{"formula": "U2VO11P", "sg": "I-4m2, #119", "xc": "r²SCAN", "atomic volume [A^3/atom]": 19}
{"formula": "InGd3", "sg": "Pm-3m, #221", "xc": "r²SCAN", "atomic volume [A^3/atom]": 29}
{"formula": "scheelite-type GdLiF4", "xc": "PBE", "atomic volume [A^3/atom]": 13}
{"formula": "Ho3S4", "sg": "I-43d, #220", "xc": "PBE", "atomic volume [A^3/atom]": 20}
{"formula": "VBr3", "sg": "P-1", "xc": "r2SCAN+U", "atomic volume [A^3/atom]": 29}
{"formula": "Sn2ScCsS6", "sg": "P-31m, #162", "xc": "PBE", "atomic volume [A^3/atom]": 32}
{"formula": "Bi2VO5", "sg": "Cmc21", "xc": "r²SCAN", "atomic volume [A^3/atom]": 15}
{"formula": "NiCs3O3", "sg": "Amm2, #38", "xc": "r²SCAN", "atomic volume [A^3/atom]": 25}
{"formula": "HgPt(CN)2", "sg": "Fddd", "xc": "r2SCAN+rVV10", "atomic volume [A^3/atom]": 17}
{"formula": "TlNa2SbTe4", "sg": "I-42m, #121", "xc": "r2SCAN+rVV10", "atomic volume [A^3/atom]": 33}
{"formula": "ScPd", "sg": "Pnma", "experimental value": "ScPd (Pm-3m): volume 17.69 Å³/atom (diffraction)", "xc": "r²SCAN", "atomic volume [A^3/atom]": 18}
{"formula": "Al6Ni5Ti4Li5", "sg": "R3m, #160", "xc": "PBE", "atomic volume [A^3/atom]": 13}
{"formula": "CsUNbO6", "sg": "P21/c", "experimental value": "volume 18.50 Å³/atom (diffraction)", "xc": "r2SCAN+rVV10", "atomic volume [A^3/atom]": 18}
{"formula": "Pb2TlTe4", "sg": "P-3m1, #164", "case": "without spin polarization", "xc": "r2SCAN+rVV10", "atomic volume [A^3/atom]": 34}
{"formula": "ordered LaHg1.5Cd0.5", "sg": "P6/mmm, #191", "xc": "r²SCAN", "atomic volume [A^3/atom]": 27}
{"formula": "Na2GeWO6", "sg": "P21/c, #14", "xc": "r²SCAN", "atomic volume [A^3/atom]": 10}